crystal; symmetry; method; mean atomic volume [A^3/atom]; experimental value
zinc blende SnC; F-43m; r²SCAN; 16.2; -
rock salt RbCl; -; PBEsol; 35.0; volume = 35.63 Å³/atom (diffraction)